Computed values

Boltzmann equation in r2SCAN run on InS (space group Pbca, #61), temperature: 300 finished: lattice thermal conductivity (κxx + κyy + κzz)/3 at 300 K (r2SCAN, BTE) = 5.53 W/(m K), 300 K lattice thermal conductivity (LTC) in the lowest-κ direction from r2SCAN Boltzmann transport calculations = 4.22 W/(m K), highest-to-lowest directional ratio of lattice thermal conductivity κl at 300 K obtained by solving the BTE with r2SCAN force constants = 1.68, average frequency-normalised phonon linewidth at 300 K (Boltzmann transport, r2SCAN) = 1.66 %, relative coherence contribution to the lattice thermal conductivity at 300 K (BTE, r2SCAN) = 1.71 %
Boltzmann equation in r2SCAN run on chalcopyrite MgSiN2, temperature: 300, grain: 20 finished: lattice thermal conductivity (κxx + κyy + κzz)/3 at 300 K (r2SCAN, BTE) = 63.46 W/(m K), 300 K lattice thermal conductivity (LTC) in the lowest-κ direction from r2SCAN Boltzmann transport calculations = 58.51 W/(m K), highest-to-lowest directional ratio of lattice thermal conductivity κl at 300 K obtained by solving the BTE with r2SCAN force constants = 1.13, average frequency-normalised phonon linewidth at 300 K (Boltzmann transport, r2SCAN) = 0.36 %, relative coherence contribution to the lattice thermal conductivity at 300 K (BTE, r2SCAN) = 0.54 %, mean phonon thermal conductivity κph at 300 K and 20 nm grain size calculated with the r2SCAN functional = 13.8 W/(m K) [measured: MgSiN2 (Pna21): thermal conductivity 23 W/(m K) (polycrystal, 300 K)]
Boltzmann equation in r2SCAN run on HfGeO4 (space group I4_1/amd, #141), temperature: 300 finished: lattice thermal conductivity (κxx + κyy + κzz)/3 at 300 K (r2SCAN, BTE) = 12.98 W/(m K), 300 K lattice thermal conductivity (LTC) in the lowest-κ direction from r2SCAN Boltzmann transport calculations = 12.28 W/(m K), highest-to-lowest directional ratio of lattice thermal conductivity κl at 300 K obtained by solving the BTE with r2SCAN force constants = 1.17, average frequency-normalised phonon linewidth at 300 K (Boltzmann transport, r2SCAN) = 1.38 %, relative coherence contribution to the lattice thermal conductivity at 300 K (BTE, r2SCAN) = 2.85 %
Boltzmann equation in r2SCAN run on KIrO2 (space group P63/mmc), temperature: 300 finished: lattice thermal conductivity (κxx + κyy + κzz)/3 at 300 K (r2SCAN, BTE) = 45.86 W/(m K), lowest directional κL at 300 K (r2SCAN) = 5.78 W/(m K), r2SCAN anisotropy ratio (max/min) of the lattice thermal conductivity κL at 300 K = 11.4, mean relative phonon linewidth at 300 K (r2SCAN) = 0.5 %, relative coherence contribution to the lattice thermal conductivity at 300 K (BTE, r2SCAN) = 0.28 %
Boltzmann equation in r2SCAN+rVV10 run on ZnBeSe2 (space group I-42d, #122), temperature: 300, grain: 20 finished: lattice thermal conductivity (κxx + κyy + κzz)/3 at 300 K (r2SCAN, BTE) = 18.56 W/(m K), 300 K lattice thermal conductivity (LTC) in the lowest-κ direction from r2SCAN Boltzmann transport calculations = 18.18 W/(m K), highest-to-lowest directional ratio of lattice thermal conductivity κl at 300 K obtained by solving the BTE with r2SCAN force constants = 1.03, average frequency-normalised phonon linewidth at 300 K (Boltzmann transport, r2SCAN) = 0.50 %, relative coherence contribution to the lattice thermal conductivity at 300 K (BTE, r2SCAN) = 1.00 %, average lattice thermal conductivity at 300 K for a grain size of 20 nm (r2SCAN+rVV10) = 3.6 W/(m K)
Boltzmann equation in r2SCAN+rVV10 run on AgAl3As2Te2 (space group P-4m2, #115), temperature: 300 finished: lattice thermal conductivity (κxx + κyy + κzz)/3 at 300 K (r2SCAN, BTE) = 2.78 W/(m K), lattice thermal conductivity along the least conductive direction at 300 K (dispersion-corrected r2SCAN) = 1.04 W/(m K), κL,max/κL,min (r2SCAN+vdW, 300 K) = 3.5, mean phonon Γ/ω (r2SCAN+vdW, 300 K) = 2.1 %, relative coherence contribution to the lattice thermal conductivity at 300 K (BTE, r2SCAN) = 3.39 %
Boltzmann equation in r2SCAN run on Sr4Ag2HgCd3V6O24 (space group C2/c, #15), temperature: 300 finished: lattice thermal conductivity (κxx + κyy + κzz)/3 at 300 K (r2SCAN, BTE) = 0.99 W/(m K), 300 K lattice thermal conductivity (LTC) in the lowest-κ direction from r2SCAN Boltzmann transport calculations = 0.87 W/(m K), highest-to-lowest directional ratio of lattice thermal conductivity κl at 300 K obtained by solving the BTE with r2SCAN force constants = 1.20, mean relative phonon linewidth at 300 K (r2SCAN) = 6.0 %, wave-like tunneling fraction of the lattice thermal conductivity at 300 K calculated with r2SCAN = 65 %
Boltzmann equation in r2SCAN run on AgGaSnSiP4 (space group I-4, #82), temperature: 300, grain: 50 finished: lattice thermal conductivity (κxx + κyy + κzz)/3 at 300 K (r2SCAN, BTE) = 14.95 W/(m K), 300 K lattice thermal conductivity (LTC) in the lowest-κ direction from r2SCAN Boltzmann transport calculations = 14.17 W/(m K), highest-to-lowest directional ratio of lattice thermal conductivity κl at 300 K obtained by solving the BTE with r2SCAN force constants = 1.08, average frequency-normalised phonon linewidth at 300 K (Boltzmann transport, r2SCAN) = 0.82 %, relative coherence contribution to the lattice thermal conductivity at 300 K (BTE, r2SCAN) = 0.37 %, mean phonon thermal conductivity κph at 300 K and 50 nm grain size calculated with the r2SCAN functional = 3.3 W/(m K)
Boltzmann equation in r2SCAN run on Mg5Sn3(CN2)2N6 (space group R-3m), temperature: 300 finished: lattice thermal conductivity (κxx + κyy + κzz)/3 at 300 K (r2SCAN, BTE) = 11.02 W/(m K), 300 K lattice thermal conductivity (LTC) in the lowest-κ direction from r2SCAN Boltzmann transport calculations = 5.98 W/(m K), highest-to-lowest directional ratio of lattice thermal conductivity κl at 300 K obtained by solving the BTE with r2SCAN force constants = 2.26, average frequency-normalised phonon linewidth at 300 K (Boltzmann transport, r2SCAN) = 1.83 %, relative coherence contribution to the lattice thermal conductivity at 300 K (BTE, r2SCAN) = 3.51 %
Boltzmann equation in r2SCAN+rVV10 run on Rb2Mn3Te4 (space group Ibam, #72), temperature: 300 (remark: without scattering by spins) finished: lattice thermal conductivity (κxx + κyy + κzz)/3 at 300 K (r2SCAN, BTE) = 0.91 W/(m K), 300 K lattice thermal conductivity (LTC) in the lowest-κ direction from r2SCAN Boltzmann transport calculations = 0.68 W/(m K), highest-to-lowest directional ratio of lattice thermal conductivity κl at 300 K obtained by solving the BTE with r2SCAN force constants = 1.51
Boltzmann equation in r2SCAN run on zinc-blende BeO, temperature: 300, grain: 2 finished: lattice thermal conductivity (κxx + κyy + κzz)/3 at 300 K (r2SCAN, BTE) = 459.05 W/(m K), 300 K lattice thermal conductivity (LTC) in the lowest-κ direction from r2SCAN Boltzmann transport calculations = 459.05 W/(m K), highest-to-lowest directional ratio of lattice thermal conductivity κl at 300 K obtained by solving the BTE with r2SCAN force constants = 1.00, average frequency-normalised phonon linewidth at 300 K (Boltzmann transport, r2SCAN) = 0.16 %, relative coherence contribution to the lattice thermal conductivity at 300 K (BTE, r2SCAN) = 0.24 %, direction-averaged κL (r2SCAN, phonon BTE, 300 K, grain size 2 nm) = 8.41 W/(m K) [measured: BeO (P63mc): thermal conductivity 2.5 W/(cm K) (approximate)]
Boltzmann equation in r2SCAN+rVV10 run on As2Te2Se (space group P2_1/c, #14), temperature: 300 finished: lattice thermal conductivity (κxx + κyy + κzz)/3 at 300 K (r2SCAN, BTE) = 0.83 W/(m K), 300 K lattice thermal conductivity (LTC) in the lowest-κ direction from r2SCAN Boltzmann transport calculations = 0.52 W/(m K), highest-to-lowest directional ratio of lattice thermal conductivity κl at 300 K obtained by solving the BTE with r2SCAN force constants = 2.23, average frequency-normalised phonon linewidth at 300 K (Boltzmann transport, r2SCAN) = 1.77 %, relative coherence contribution to the lattice thermal conductivity at 300 K (BTE, r2SCAN) = 11.68 %
Boltzmann equation in r2SCAN run on GePoO4 (space group I4_1/a, #88), temperature: 300 finished: lattice thermal conductivity (κxx + κyy + κzz)/3 at 300 K (r2SCAN, BTE) = 3.51 W/(m K), 300 K lattice thermal conductivity (LTC) in the lowest-κ direction from r2SCAN Boltzmann transport calculations = 2.92 W/(m K), highest-to-lowest directional ratio of lattice thermal conductivity κl at 300 K obtained by solving the BTE with r2SCAN force constants = 1.30, average frequency-normalised phonon linewidth at 300 K (Boltzmann transport, r2SCAN) = 2.58 %, relative coherence contribution to the lattice thermal conductivity at 300 K (BTE, r2SCAN) = 12.58 %
Boltzmann equation in r2SCAN run on cristobalite-type BAsO4 (space group I-4, #82), temperature: 300, grain: 20 finished: lattice thermal conductivity (κxx + κyy + κzz)/3 at 300 K (r2SCAN, BTE) = 42.27 W/(m K), 300 K lattice thermal conductivity (LTC) in the lowest-κ direction from r2SCAN Boltzmann transport calculations = 37.00 W/(m K), highest-to-lowest directional ratio of lattice thermal conductivity κl at 300 K obtained by solving the BTE with r2SCAN force constants = 1.21, average frequency-normalised phonon linewidth at 300 K (Boltzmann transport, r2SCAN) = 0.70 %, relative coherence contribution to the lattice thermal conductivity at 300 K (BTE, r2SCAN) = 0.00 %, mean phonon thermal conductivity κph at 300 K and 20 nm grain size calculated with the r2SCAN functional = 9.8 W/(m K)
Boltzmann equation in r2SCAN run on TlMoBr4 (space group P2_1/c, #14), temperature: 300 (remark: without scattering by spins) finished: lattice thermal conductivity (κxx + κyy + κzz)/3 at 300 K (r2SCAN, BTE) = 0.19 W/(m K), 300 K lattice thermal conductivity (LTC) in the lowest-κ direction from r2SCAN Boltzmann transport calculations = 0.13 W/(m K), highest-to-lowest directional ratio of lattice thermal conductivity κl at 300 K obtained by solving the BTE with r2SCAN force constants = 2.19
Boltzmann equation in r2SCAN run on La2GaAlO6 (space group R-3, #148), temperature: 300 finished: lattice thermal conductivity (κxx + κyy + κzz)/3 at 300 K (r2SCAN, BTE) = 4.83 W/(m K), lowest directional κL at 300 K (r2SCAN) = 4.40 W/(m K), highest-to-lowest directional ratio of lattice thermal conductivity κl at 300 K obtained by solving the BTE with r2SCAN force constants = 1.27, average frequency-normalised phonon linewidth at 300 K (Boltzmann transport, r2SCAN) = 2.65 %, relative coherence contribution to the lattice thermal conductivity at 300 K (BTE, r2SCAN) = 10.74 %
Boltzmann equation in r2SCAN+rVV10 run on Mg3As2 (space group I41/acd), temperature: 300 finished: lattice thermal conductivity (κxx + κyy + κzz)/3 at 300 K (r2SCAN, BTE) = 3.21 W/(m K), 300 K lattice thermal conductivity (LTC) in the lowest-κ direction from r2SCAN Boltzmann transport calculations = 2.80 W/(m K), highest-to-lowest directional ratio of lattice thermal conductivity κl at 300 K obtained by solving the BTE with r2SCAN force constants = 1.22, mean phonon Γ/ω (r2SCAN+vdW, 300 K) = 1.4 %, wave-like tunneling fraction of the lattice thermal conductivity at 300 K from r2SCAN with van der Waals corrections = 13 %
Boltzmann equation in r2SCAN+rVV10 run on CuTeSeI (space group P2_1/c, #14), temperature: 300 finished: lattice thermal conductivity (κxx + κyy + κzz)/3 at 300 K (r2SCAN, BTE) = 0.81 W/(m K), 300 K lattice thermal conductivity (LTC) in the lowest-κ direction from r2SCAN Boltzmann transport calculations = 0.29 W/(m K), highest-to-lowest directional ratio of lattice thermal conductivity κl at 300 K obtained by solving the BTE with r2SCAN force constants = 4.74, average frequency-normalised phonon linewidth at 300 K (Boltzmann transport, r2SCAN) = 2.83 %, relative coherence contribution to the lattice thermal conductivity at 300 K (BTE, r2SCAN) = 7.37 %
Boltzmann equation in r2SCAN run on Cd4In6Sb12Te (space group I-43m, #217), temperature: 300 finished: lattice thermal conductivity (κxx + κyy + κzz)/3 at 300 K (r2SCAN, BTE) = 2.83 W/(m K), 300 K lattice thermal conductivity (LTC) in the lowest-κ direction from r2SCAN Boltzmann transport calculations = 2.83 W/(m K), highest-to-lowest directional ratio of lattice thermal conductivity κl at 300 K obtained by solving the BTE with r2SCAN force constants = 1.00, average frequency-normalised phonon linewidth at 300 K (Boltzmann transport, r2SCAN) = 1.73 %, relative coherence contribution to the lattice thermal conductivity at 300 K (BTE, r2SCAN) = 3.85 %
Boltzmann equation in r2SCAN+rVV10 run on Lu2TeS2 (space group Immm, #71), temperature: 300 finished: lattice thermal conductivity (κxx + κyy + κzz)/3 at 300 K (r2SCAN, BTE) = 4.70 W/(m K), 300 K lattice thermal conductivity (LTC) in the lowest-κ direction from r2SCAN Boltzmann transport calculations = 3.28 W/(m K), highest-to-lowest directional ratio of lattice thermal conductivity κl at 300 K obtained by solving the BTE with r2SCAN force constants = 1.74, mean phonon Γ/ω (r2SCAN+vdW, 300 K) = 4.1 %, relative coherence contribution to the lattice thermal conductivity at 300 K (BTE, r2SCAN) = 1.66 %
Boltzmann equation in r2SCAN run on MgSi8C8 (space group P-6m2, #187), temperature: 300 finished: lattice thermal conductivity (κxx + κyy + κzz)/3 at 300 K (r2SCAN, BTE) = 91.17 W/(m K), average frequency-normalised phonon linewidth at 300 K (Boltzmann transport, r2SCAN) = 0.24 %, relative coherence contribution to the lattice thermal conductivity at 300 K (BTE, r2SCAN) = 1.25 %
Boltzmann equation in r2SCAN run on La3AgIn2Se8 (space group I-42d), temperature: 300 finished: lattice thermal conductivity (κxx + κyy + κzz)/3 at 300 K (r2SCAN, BTE) = 0.42 W/(m K), 300 K lattice thermal conductivity (LTC) in the lowest-κ direction from r2SCAN Boltzmann transport calculations = 0.41 W/(m K), highest-to-lowest directional ratio of lattice thermal conductivity κl at 300 K obtained by solving the BTE with r2SCAN force constants = 1.11, mean relative phonon linewidth at 300 K (r2SCAN) = 5.5 %, wave-like tunneling fraction of the lattice thermal conductivity at 300 K calculated with r2SCAN = 59 %
Boltzmann equation in r2SCAN run on Mg6CdO7 (space group R-3m, #166), temperature: 300 finished: lattice thermal conductivity (κxx + κyy + κzz)/3 at 300 K (r2SCAN, BTE) = 14.73 W/(m K), mean relative phonon linewidth at 300 K (r2SCAN) = 1.2 %, relative coherence contribution to the lattice thermal conductivity at 300 K (BTE, r2SCAN) = 9.34 %
Boltzmann equation in r2SCAN+rVV10 run on SnGeTeSe (space group Pmn2_1, #31), temperature: 300 finished: lattice thermal conductivity (κxx + κyy + κzz)/3 at 300 K (r2SCAN, BTE) = 2.40 W/(m K), 300 K lattice thermal conductivity (LTC) in the lowest-κ direction from r2SCAN Boltzmann transport calculations = 0.77 W/(m K), highest-to-lowest directional ratio of lattice thermal conductivity κl at 300 K obtained by solving the BTE with r2SCAN force constants = 5.76, average frequency-normalised phonon linewidth at 300 K (Boltzmann transport, r2SCAN) = 1.27 %, relative coherence contribution to the lattice thermal conductivity at 300 K (BTE, r2SCAN) = 2.60 %
Boltzmann equation in r2SCAN+rVV10 run on HfAs2S2 (space group R-3m, #166), temperature: 300 (remark: without scattering by electrons) finished: lattice thermal conductivity (κxx + κyy + κzz)/3 at 300 K (r2SCAN, BTE) = 19.08 W/(m K), 300 K lattice thermal conductivity (LTC) in the lowest-κ direction from r2SCAN Boltzmann transport calculations = 0.80 W/(m K), κL,max/κL,min (r2SCAN+vdW, 300 K) = 35.1
Boltzmann equation in r2SCAN run on MgZn3O4 (space group P-43m, #215), temperature: 300 finished: lattice thermal conductivity (κxx + κyy + κzz)/3 at 300 K (r2SCAN, BTE) = 34.42 W/(m K), lowest directional κL at 300 K (r2SCAN) = 34.4 W/(m K), highest-to-lowest directional ratio of lattice thermal conductivity κl at 300 K obtained by solving the BTE with r2SCAN force constants = 1.00, average frequency-normalised phonon linewidth at 300 K (Boltzmann transport, r2SCAN) = 1.03 %, relative coherence contribution to the lattice thermal conductivity at 300 K (BTE, r2SCAN) = 1.30 %
Boltzmann equation in r2SCAN run on Sr3WO6 (space group P21/c), temperature: 300 finished: lattice thermal conductivity (κxx + κyy + κzz)/3 at 300 K (r2SCAN, BTE) = 1.78 W/(m K), 300 K lattice thermal conductivity (LTC) in the lowest-κ direction from r2SCAN Boltzmann transport calculations = 1.68 W/(m K), highest-to-lowest directional ratio of lattice thermal conductivity κl at 300 K obtained by solving the BTE with r2SCAN force constants = 1.15, mean relative phonon linewidth at 300 K (r2SCAN) = 4.6 %, wave-like tunneling fraction of the lattice thermal conductivity at 300 K calculated with r2SCAN = 26 %
Boltzmann equation in r2SCAN+rVV10 run on Zn2GeTe4 (space group I-4, #82), temperature: 300 finished: lattice thermal conductivity (κxx + κyy + κzz)/3 at 300 K (r2SCAN, BTE) = 5.02 W/(m K), 300 K lattice thermal conductivity (LTC) in the lowest-κ direction from r2SCAN Boltzmann transport calculations = 3.76 W/(m K), highest-to-lowest directional ratio of lattice thermal conductivity κl at 300 K obtained by solving the BTE with r2SCAN force constants = 1.51, average frequency-normalised phonon linewidth at 300 K (Boltzmann transport, r2SCAN) = 1.04 %, relative coherence contribution to the lattice thermal conductivity at 300 K (BTE, r2SCAN) = 0.94 %
Boltzmann equation in r2SCAN run on Cu3VTe4 (space group P-43m, #215), temperature: 300 finished: lattice thermal conductivity (κxx + κyy + κzz)/3 at 300 K (r2SCAN, BTE) = 6.45 W/(m K), 300 K lattice thermal conductivity (LTC) in the lowest-κ direction from r2SCAN Boltzmann transport calculations = 6.45 W/(m K), highest-to-lowest directional ratio of lattice thermal conductivity κl at 300 K obtained by solving the BTE with r2SCAN force constants = 1.00, average frequency-normalised phonon linewidth at 300 K (Boltzmann transport, r2SCAN) = 0.80 %, relative coherence contribution to the lattice thermal conductivity at 300 K (BTE, r2SCAN) = 0.78 %
Boltzmann equation in r2SCAN run on CdZnSb3As (space group P4_1, #76), temperature: 300 finished: lattice thermal conductivity (κxx + κyy + κzz)/3 at 300 K (r2SCAN, BTE) = 3.75 W/(m K), 300 K lattice thermal conductivity (LTC) in the lowest-κ direction from r2SCAN Boltzmann transport calculations = 3.24 W/(m K), highest-to-lowest directional ratio of lattice thermal conductivity κl at 300 K obtained by solving the BTE with r2SCAN force constants = 1.24, average frequency-normalised phonon linewidth at 300 K (Boltzmann transport, r2SCAN) = 1.51 %, relative coherence contribution to the lattice thermal conductivity at 300 K (BTE, r2SCAN) = 2.28 %
Boltzmann equation in r2SCAN+rVV10 run on RbTlIn2Se4 (space group P4/nbm, #125), temperature: 300 finished: lattice thermal conductivity (κxx + κyy + κzz)/3 at 300 K (r2SCAN, BTE) = 0.62 W/(m K), 300 K lattice thermal conductivity (LTC) in the lowest-κ direction from r2SCAN Boltzmann transport calculations = 0.37 W/(m K), highest-to-lowest directional ratio of lattice thermal conductivity κl at 300 K obtained by solving the BTE with r2SCAN force constants = 3.04, average frequency-normalised phonon linewidth at 300 K (Boltzmann transport, r2SCAN) = 4.80 %, relative coherence contribution to the lattice thermal conductivity at 300 K (BTE, r2SCAN) = 19.00 %
Boltzmann equation in r2SCAN+rVV10 run on CdIn2GeN4 (space group I-42m, #121), temperature: 300, grain: 20 finished: lattice thermal conductivity (κxx + κyy + κzz)/3 at 300 K (r2SCAN, BTE) = 37.65 W/(m K), 300 K lattice thermal conductivity (LTC) in the lowest-κ direction from r2SCAN Boltzmann transport calculations = 34.60 W/(m K), highest-to-lowest directional ratio of lattice thermal conductivity κl at 300 K obtained by solving the BTE with r2SCAN force constants = 1.13, average frequency-normalised phonon linewidth at 300 K (Boltzmann transport, r2SCAN) = 0.50 %, relative coherence contribution to the lattice thermal conductivity at 300 K (BTE, r2SCAN) = 0.00 %, average lattice thermal conductivity at 300 K for a grain size of 20 nm (r2SCAN+rVV10) = 5.74 W/(m K)